Simulation summary

With r²SCAN, we obtain for SnTl₂Cl₆ (space group Fm3̄m) a cell volume per atom of 28 Å^3/atom. Experiment gives it a volume of 27.53 Å³/atom (diffraction).